Computed values

crystal & symmetry & system & measured & method & remark & result \\
\hline
Hf$_3$WSi$_8$ & Amm2, no. 38 & Zr-for-Hf substitution (site 2 of 2), 1 in 12 & - & PET-OMat-S (machine-learned potential) & doubtful: the cells may differ in a second way, such as a distortion that only some of them made, so their differences needn't come from the stated change & ΔE$_{sub}$ -0.46 eV \\
GeSiO4 & Pmn21 & (100) surface, 8.3 Å film & - & DFT (LDA) & - & IP 7.20 eV \\
PtAlGa & F-43m, no. 216 & - & - & DFT-PBE & - & volume per atom 17.8 Å³ per atom \\
rutile VO$_2$(100) surface & - & 4.6 Å film & VO2 (P21/c): work function = 4.81 eV & DFT-PBE & - & work function φ 5.53 eV \\
YCoGa$_5$ & P4/mmm, no. 123 & neutral Co self-interstitial, 28-atom cell, from the pure elements & - & SevenNet-0 (machine-learned potential) & - & defect formation energy 0.19 eV \\
ordered Sn$_{0.125}$Ge$_{0.875}$ & Amm2, no. 38 & As-for-Ge substitution (site 2 of 5), 14.3% As & - & DFT-PBE & - & near-Fermi-level density of states (DOS, window half-width ≈ 0.4 eV) 0.251 states/eV per atom \\
SiPb & P6$_3$mc, no. 186 & In-for-Pb substitution, 1 in 18 & - & DFT-PBE & - & ΔE$_{sub}$ -0.30 eV \\
ordered Al$_{0.5}$In$_{0.5}$BO$_3$ & R-3, no. 148 & - & - & MACE-MPA-0 (machine-learned potential) & - & transverse wave speed c$_T$ in a polycrystalline solid 4.652 km/s; θ$_D$^el 729.6 K \\
AgGaO$_2$ & P3m1, no. 156 & - & - & DFT-PBE & - & lowest Γ-point phonon frequency excluding acoustic modes (imaginary reported as negative) 27.18 cm^-1 \\
Heusler TiFe2Sn & Fm-3m & (110) surface, 4.2 Å film & - & DFT-PBEsol & doubtful & ⟨d$_{NN}$⟩ 2.380 Å; geometric slab thickness excluding atomic radii 2.897 Å; minimum nearest-neighbour distance 2.306 Å \\
CeIr$_2$P$_2$(100) surface & P4/nmm, no. 129 & 8.2 Å film & - & rSCAN & - & near-Fermi-level density of states (DOS, window half-width ≈ 0.2 eV) 0.862 states/eV per atom \\
CoCl$_2$ & P-3m1, no. 164 & two-dimensional crystal, 3 layers & - & revPBE & - & IP 5.82 eV \\
ZnSiN$_2$ & R3m, no. 160 & - & - & SevenNet-l3i5 (machine-learned potential) & - & K$_0$ 185 GPa \\
NiPS3 & C2/m & sheet, 1 layer & - & SevenNet-0 (machine-learned potential) & not the ground state; doubtful: it includes the strain energy of another functional's geometry & ΔE$_f$ -0.22 eV/atom \\
γ-TiAl & P4/mmm & - & formation enthalpy = -72.7 kJ/mol & DFT-PBEsol & doubtful: it includes the strain energy of another functional's geometry & ΔE$_f$ -0.42 eV/atom \\
LiH$_4$N$_3$C$_3$O$_4$ & P-1, no. 2 & - & - & r2SCAN+D3(BJ) & doubtful: it includes the strain energy of another functional's geometry & ΔE$_f$ -0.93 eV/atom \\
Ge$_2$PbC$_3$ & - & two-dimensional crystal, under +1.2% of biaxial strain in its plane & - & optB88-vdW & doubtful & work function φ 4.41 eV \\
Al2TaNbO8 & Cm & - & - & DFT-PBE & doubtful & effective mass of electrons 2.87 m0 \\
Cd4S3Se & P3m1 & neutral S vacancy (site 3 of 3), 32-atom cell & - & HSE06@PBE & - & theoretical widest gap in the density of states around E$_F$ 1.987 eV; theoretical energy separation between the highest filled and lowest empty states 1.987 eV \\
wurtzite InP & P63mc & (10-10) surface, 7.1 Å film & InP (P63mc): band gap = 1.42 eV (nanostructure, 300 K, photoluminescence) & HSE06@PBE & - & theoretical bandgap energy 1.93 eV \\
W2Nb2Te3Se5 & - & sheet & - & DFT-PBEsol & - & mixing energy relative to isostructural NbWSe$_4$ and NbWTe$_4$ sheets 6.327 meV/atom \\
ordered SnS$_{0.5}$Se$_{0.5}$(100) surface & Pmn2$_1$, no. 31 & 8.2 Å film & - & hybrid DFT (HSE06) & - & IP 5.47 eV \\
TiMoSi$_2$(100) surface & Pmn2$_1$, no. 31 & 5.9 Å film & - & DFT-PBE & - & work function φ 4.43 eV \\
Zr$_{10}$Al$_6$O & P-31m, no. 162 & neutral Al antisite on the Zr site (site 3 of 3), 34-atom cell, from the pure elements & - & DFT-PBEsol & doubtful: it includes the strain energy of another functional's geometry & defect formation energy -0.05 eV \\
ZnSiO$_3$ & C2/m, no. 12 & neutral O monovacancy (2-fold site), 30-atom cell & - & PBE0@PBE & - & theoretical widest gap in the density of states around E$_F$ 4.752 eV; theoretical energy separation between the highest filled and lowest empty states 4.752 eV \\
CdSiCTe(11-20) surface & R3m, no. 160 & 3.9 Å film & - & WC & - & electron affinity 3.92 eV \\
ordered Sn$_{0.2}$Ge$_{0.1}$Si$_{0.7}$ & Cm, no. 8 & neutral Si monovacancy (site 1 of 7), 30-atom cell & - & DFT (r2SCAN) & doubtful: a label or description may not fit the structure that was computed & mean outward relaxation of the nearest neighbours around the defect -0.481 Å \\
In$_5$AlN$_6$ & P3m1, no. 156 & neutral Li interstitial, 36-atom cell, from the pure elements & - & PET-OMat-S (machine-learned potential) & - & defect formation energy 0.24 eV \\
NbSnS$_3$Se & Cm, no. 8 & As-for-S substitution (site 5 of 6), 1 in 18 & - & PET-MAD-S 1.6 (machine-learned potential) & doubtful: it includes the strain energy of another functional's geometry & ΔE$_{sub}$ 1.59 eV \\
violarite (FeNi2S4) & Fd-3m & - & - & DFT-PBE & - & near-Fermi-level density of states (DOS, window half-width ≈ 0.4 eV) 0.546 states/eV per atom \\
ordered Sc$_{0.8}$In$_{0.2}$N & I4/mmm, no. 139 & - & - & r2SCAN+D3(BJ)-ATM & - & hole effective mass (harmonic mean over directions) 0.389 m0 \\
Co$_3$ZnSi$_5$ & P3m1, no. 156 & neutral Si antisite on the Zn site, 36-atom cell, from the pure elements & - & AM05 & doubtful: it includes the strain energy of another functional's geometry & defect formation energy -1.19 eV \\